First-principles data

1. PbHgSe2, sheet: DFT-r2SCAN lattice constant a 4.311 Å, mean distance to the nearest neighbour 2.709 Å, height between the outermost atoms 5.171 Å, shortest distance from Hg to its first shell of neighbours 2.574 Å, longest distance from Hg to its first shell of neighbours 2.574 Å
2. SnGeSeTe in P4mm, tetragonal: DFT-PBEsol lattice constant a 4.187 Å, lattice constant c 6.151 Å, density 6.129 g/cm³, mean distance to the nearest neighbour 2.771 Å, shortest distance from Te to its first shell of neighbours 2.982 Å, longest distance from Te to its first shell of neighbours 3.132 Å
3. anatase-type ZrO2, under biaxial strain of -3% in the (110) plane: DFT-PBEsol lattice constant a 4.020 Å, lattice constant c 10.34 Å, density 4.909 g/cm³, mean distance to the nearest neighbour 2.064 Å, shortest distance from O to its first shell of neighbours 2.064 Å, longest distance from O to its first shell of neighbours 2.118 Å [experiment: unstrained ZrO2 (monoclinic, P21/c): density = 5.7 g/cm³]
4. GeTa2C2Sn in P3m1, trigonal: DFT (LDA) lattice constant a 3.359 Å, lattice constant c 10.05 Å, density 9.759 g/cm³, mean distance to the nearest neighbour 2.153 Å, shortest distance from C to its first shell of neighbours 2.018 Å, longest distance from C to its first shell of neighbours 2.117 Å
5. 1T-NiTe2 in P-3m1, trigonal, under biaxial strain of +2% in the (0001) plane: PBE+D3(BJ) lattice constant a 3.916 Å, lattice constant c 5.002 Å, density 7.845 g/cm³, mean distance to the nearest neighbour 2.597 Å, shortest distance from Te to its first shell of neighbours 2.597 Å, longest distance from Te to its first shell of neighbours 2.597 Å [experiment: unstrained NiTe2 (melonite, P-3m1): density = 7.35 g/cm³ (specific gravity of mineral); unstrained NiTe2 (melonite, cadmium iodide type, P-3m1): a = 3.869, c = 5.308 Å]
6. KBa4Sb3O in I4/mcm, tetragonal: DFT-PBE lattice constant a 8.955 Å, lattice constant c 16.84 Å, density 4.770 g/cm³, mean distance to the nearest neighbour 2.894 Å [experiment: a = 8.824, c = 16.594 Å]
7. sodium manganese oxide (Na2Mn5O10) in P-1, triclinic: PBE+U lattice constant a 5.254 Å, lattice constant b 6.621 Å, lattice constant c 7.268 Å
8. FeCoC2O6 in P-1, triclinic: PBE+U lattice constant a 4.711 Å, lattice constant b 4.734 Å, lattice constant c 5.795 Å
9. niobium tin sulfide (NbSnS4) in C2/m, monoclinic, under biaxial strain of +2.4% in the (100) plane: PBE+D3(BJ) lattice constant a 12.73 Å, lattice constant b 3.597 Å, lattice constant c 6.600 Å, density 4.363 g/cm³, mean distance to the nearest neighbour 2.501 Å, shortest distance from S to its first shell of neighbours 2.464 Å
10. Ru2Pt intermetallic in Immm, orthorhombic: DFT-PBEsol lattice constant a 2.694 Å, lattice constant b 3.786 Å, lattice constant c 8.159 Å, density 15.85 g/cm³, mean distance to the nearest neighbour 2.638 Å
11. titanium niobium oxide (TiNb3O8) in Immm, orthorhombic, under 8 GPa pressure: DFT-r2SCAN lattice constant a 5.883 Å, lattice constant b 6.656 Å, lattice constant c 6.809 Å, density 5.662 g/cm³, mean distance to the nearest neighbour 1.955 Å, shortest distance from Nb to its first shell of neighbours 1.976 Å
12. NiCu in P-6m2, -3% biaxial strain in the (0001) plane: DFT-PBEsol (remark: doubtful) lattice constant a 2.400 Å, lattice constant c 20.91 Å, density 9.730 g/cm³, mean distance to the nearest neighbour 2.400 Å, shortest distance from Cu to its first shell of neighbours 2.400 Å, longest distance from Cu to its first shell of neighbours 2.552 Å
13. Sn2Ge5Si5 in P3m1, trigonal, +2% [11-20] uniaxial strain: DFT-PBE lattice constant a 4.098 Å, lattice constant c 20.02 Å, density 4.175 g/cm³, mean distance to the nearest neighbour 2.467 Å, shortest distance from Si to its first shell of neighbours 2.354 Å, longest distance from Si to its first shell of neighbours 2.624 Å
14. strontium hafnium titanium oxide (Sr2HfTiO6) in Fm-3m, cubic: DFT-PBE lattice constant a 8.076 Å, density 6.275 g/cm³, mean distance to the nearest neighbour 2.157 Å, shortest distance from O to its first shell of neighbours 1.971 Å, longest distance from O to its first shell of neighbours 2.067 Å
15. Hf2ZrS3Se3, 2D slab: DFT-PBEsol lattice constant a 3.664 Å, lattice constant b 19.01 Å, mean distance to the nearest neighbour 2.566 Å, height between the outermost atoms 3.196 Å, shortest distance from Hf to its first shell of neighbours 2.510 Å, longest distance from Hf to its first shell of neighbours 2.669 Å
16. WMoCo6 intermetallic in P-6m2, hexagonal: DFT-PBE lattice constant a 5.103 Å, lattice constant c 4.087 Å, density 11.41 g/cm³, mean distance to the nearest neighbour 2.496 Å, shortest distance from Mo to its first shell of neighbours 2.541 Å, longest distance from Mo to its first shell of neighbours 2.552 Å
17. AgCuIn2 intermetallic in Pmm2, orthorhombic, under 4 GPa pressure: DFT-r2SCAN lattice constant a 3.121 Å, lattice constant b 4.329 Å, lattice constant c 5.409 Å, density 9.112 g/cm³, mean distance to the nearest neighbour 2.802 Å, shortest distance from In to its first shell of neighbours 2.784 Å
18. lithium chromium indium fluoride (LiCr2InF8) in I422, tetragonal: DFT-PBE lattice constant a 5.294 Å, lattice constant c 10.43 Å, density 4.291 g/cm³, mean distance to the nearest neighbour 2.035 Å, shortest distance from In to its first shell of neighbours 2.239 Å, longest distance from In to its first shell of neighbours 2.239 Å
19. palladium lead silicide (Pd8Pb3Si) in P-6m2, hexagonal, under 12 GPa pressure: DFT-r2SCAN lattice constant a 4.448 Å, lattice constant c 11.22 Å, density 12.96 g/cm³, mean distance to the nearest neighbour 2.581 Å, shortest distance from Pb to its first shell of neighbours 2.568 Å, longest distance from Pb to its first shell of neighbours 3.003 Å
20. Pb2Ti2P3Cl3 in P-6m2, hexagonal, under 1.5 GPa pressure: DFT-PBE lattice constant a 6.285 Å, lattice constant c 6.031 Å, density 5.710 g/cm³, mean distance to the nearest neighbour 2.630 Å, shortest distance from Pb to its first shell of neighbours 3.143 Å, longest distance from Pb to its first shell of neighbours 3.855 Å
21. Ag3Al5 in Amm2, +0.75% uniaxial strain along [001]: DFT-PBEsol lattice constant a 2.888 Å, lattice constant b 7.961 Å, lattice constant c 11.33 Å, density 5.847 g/cm³, mean distance to the nearest neighbour 2.786 Å, shortest distance from Al to its first shell of neighbours 2.771 Å
22. Cd2Zn3Se4Te in Imm2, orthorhombic: DFT-PBE lattice constant a 4.229 Å, lattice constant b 4.248 Å, lattice constant c 30.20 Å, density 5.292 g/cm³, mean distance to the nearest neighbour 2.575 Å, shortest distance from Cd to its first shell of neighbours 2.669 Å
23. GeSi5N8 in R-3m, rhombohedral: DFT-PBEsol lattice constant a 5.528 Å, lattice constant c 13.61 Å, density 4.498 g/cm³, mean distance to the nearest neighbour 1.817 Å, shortest distance from Si to its first shell of neighbours 1.778 Å, longest distance from Si to its first shell of neighbours 1.909 Å
24. tungsten molybdenum oxide (WMoO6) in P4mm, tetragonal, under biaxial strain of +2% in the (001) plane: DFT-PBEsol lattice constant a 5.389 Å, lattice constant c 3.924 Å, density 5.476 g/cm³, longest distance from Mo to its first shell of neighbours 1.918 Å, strain normal to the (001) plane -1.586 %